Simulation summary

When güggenite (Cu2MgO3) is calculated with r2SCAN, the theoretical minimum direct band gap is 1.38 eV. In the lab, it shows a band gap of 1.0 eV.

When BaY2TiO6 [P21] is calculated with HSE06, the theoretical minimum direct band gap is 5.26 eV.

We ran HSE06 on Ti2SeS3 [#164] and found that its theoretical minimum direct band gap is 0.40 eV.

We ran HSE06 on TlCuSe (thallium copper selenide) [#63] and found that its theoretical minimum direct band gap is 1.34 eV.

When NaCaVO4 (sodium calcium vanadium oxide) [#63] is calculated with r2SCAN, the theoretical minimum direct band gap is 4.11 eV.

When Rb2SrMgP2 (rubidium strontium magnesium phosphide) [#72] is calculated with HSE06, the theoretical minimum direct band gap is 1.90 eV.

We ran HSE06 on Al3PS3 [Pc] and found that its theoretical minimum direct band gap is 3.00 eV.

We ran HSE06 on Li2BeSiO4 [#121] and found that its theoretical minimum direct band gap is 7.68 eV.

We ran r2SCAN+rVV10 on RbMo2Br7 (rubidium molybdenum bromide) [#5] and found that its theoretical minimum direct band gap is 2.02 eV.

We ran r2SCAN+rVV10 on PbU2O4Cl4 [#11] and found that its theoretical minimum direct band gap is 0.99 eV.

When Ba2SiTe4 [P21/m] is calculated with HSE06, the theoretical minimum direct band gap is 1.23 eV.

We ran r2SCAN on LuAgF4 (lutetium silver fluoride) [#140] and found that its theoretical minimum direct band gap is 2.92 eV.

We ran HSE06 on CuTiF4 (copper titanium fluoride) [#14] and found that its theoretical minimum direct band gap is 3.06 eV.

When KMg(CO3)(HCO3)·H2O [P21/c] is calculated with PBE0, the theoretical minimum direct band gap is 7.50 eV, the mass density is 2.00 g/cm3 and the E_compound − E_competing phases is 29 meV/atom.

We ran HSE06 on K2NaTlBi2 intermetallic [#72] and found that its theoretical minimum direct band gap is 0.16 eV.

When Cs2KScF6 [Fm-3m] is calculated with r2SCAN0, the theoretical minimum direct band gap is 10.51 eV, the mass density is 4.03 g/cm3 and the E_compound − E_competing phases is -40 meV/atom.

We ran HSE06 on CsZnAs (cesium zinc arsenide) [#194] and found that its theoretical minimum direct band gap is 1.15 eV.

When BaBi2O4 (barium bismuth oxide) [#194] is calculated with r2SCANh, the theoretical minimum direct band gap is 3.79 eV, the mass density is 7.20 g/cm3 and the E_compound − E_competing phases is 126 meV/atom.

We ran r2SCAN+rVV10 on Cs2TeSe4 [#63] and found that its theoretical minimum direct band gap is 1.18 eV.

When LiAlS2 [Pna21] is calculated with r2SCANh, the theoretical minimum direct band gap is 5.54 eV, the mass density is 2.05 g/cm3 and the E_compound − E_competing phases is -90 meV/atom.

When MgCdB2O5 [#7] is calculated with r2SCAN, the theoretical minimum direct band gap is 3.64 eV.

When GaAlTe3 [Cm] is calculated with HSE06, the theoretical minimum direct band gap is 1.22 eV.

We ran HSE06 on Cs2Au2SeS [#38] and found that its theoretical minimum direct band gap is 2.91 eV.

When CaF2 (calcium fluoride) [#194] is calculated with HSE06, the theoretical minimum direct band gap is 8.19 eV, the mass density is 3.46 g/cm3 and the E_compound − E_competing phases is 214 meV/atom. In the lab, CaF2 (cubic, Fm-3m) shows a density of 3.18 g/cm³ (293 K). In the lab, CaF2 (fluorite, Fm-3m) shows a smallest direct gap of 11.7 eV (single crystal, Γ15-Γ1 interband transition, above exciton peak, reflection spectra).

When TlRe3Te4Cl2 [#2] is calculated with HSE06, the theoretical minimum direct band gap is 1.69 eV.

We ran HSE06 on BeZrN2 (beryllium zirconium nitride) [#122] and found that its theoretical minimum direct band gap is 2.28 eV.

When TlBaLaCuO5 [#99] is calculated with r2SCAN, the theoretical minimum direct band gap is 1.10 eV.

When SrCa3Se4 (strontium calcium selenide) [#156] is calculated with PBE, the theoretical minimum direct band gap is 1.20 eV.

We ran HSE06 on CsCu3Te2 (cesium copper telluride) [#164] and found that its theoretical minimum direct band gap is 2.03 eV.

We ran r2SCAN on CsTl4F5 (cesium thallium fluoride) [#139] and found that its theoretical minimum direct band gap is 3.17 eV.

When TmBiO3 [R-3] is calculated with HSE06 (remark: 4f levels left out), the theoretical minimum direct band gap is 4.37 eV.

When KAcMo2O8 (potassium actinium molybdenum oxide) [#164] is calculated with HSE06, the theoretical minimum direct band gap is 6.09 eV and the mass density is 3.89 g/cm3.